We ran HSE06@PBE on HfAl2CaO6 (Imm2, No. 44) (-1.2% uniaxial strain along [100]) and found that its calculated Eg is 6.15 eV.
When a two-dimensional structure of CdTeMoO6 (-3% uniaxial strain in its plane, at right angles to a shortest lattice vector) is calculated with r²SCAN, the calculated Eg is 3.52 eV.
We ran PBEsol+D3(BJ) on hexagonal GaS (-0.75% uniaxial strain along [1-100]) and found that its calculated Eg is 1.42 eV. Measurements on unstrained GaS (beta polytype, hexagonal, P63/mmc) find a band gap of 2.53 eV (300 K, photomodulated reflectance).
When Cu4Na2S3 (C2/m, No. 12) (+2.4% biaxial strain in the (010) plane, other dimensions held) is calculated with PBEsol, the calculated Eg is 0.00 eV.
We ran r²SCAN on AlRh4Zr2As (R-3m, No. 166) and found that its calculated Eg is 0.00 eV.
When Sn2Co3Mn3 (P4mm, No. 99) is calculated with PBE (remark: not the ground state), the calculated Eg is 0.00 eV.
We ran HSE06@PBE on WMoTeSe3 (P1) (+2% uniaxial strain along [001]) and found that its calculated Eg is 1.20 eV.
We ran PBEsol on Ni3Pt3Fe2 (P4mm, No. 99) (-2% uniaxial strain along [001]) and found that its calculated Eg is 0.00 eV.
We ran PBE on W2GaCuO8 (P2, No. 3) (-3% uniaxial strain along [100], other dimensions held) and found that its calculated Eg is 0.56 eV.
We ran LDA (VWN) on FePdCo (P-3m1, No. 164) and found that its calculated Eg is 0.00 eV.
We ran revTPSS on perovskite TaKO3 and found that its calculated Eg is 2.16 eV. Measurements on it find a band gap of 3.5 eV (perovskite, approximate).
When ordered Ge0.5Si2.5N4 (Pm, No. 6) (-0.8% biaxial strain in the (010) plane) is calculated with HSE06@PBE, the calculated Eg is 5.60 eV.
We ran PW91 on Au3Mn (Cmmm, No. 65) (remark: not the ground state) and found that its calculated Eg is 0.00 eV.
We ran HSE06@PBE on ordered In0.5Al0.5N (I-42d, No. 122) and found that its calculated Eg is 2.49 eV. Experimentally, In0.5Al0.5N (alloy, wurtzite, P63mc) has an optical gap of 2.56 eV (film, sputtered on sapphire, degenerate n-type 10^20-10^21 cm-3, Burstein-Moss shifted).
We ran r2SCAN+rVV10 on NbPI (P-6m2, No. 187) (on the lattice of NbPBr) and found that its calculated Eg is 0.00 eV.
We ran SCAN on ordered LiTa0.5Nb0.5S3 (R-3, No. 148) (remark: doubtful: so small a gap may close between the k-points) and found that its calculated Eg is 0.06 eV.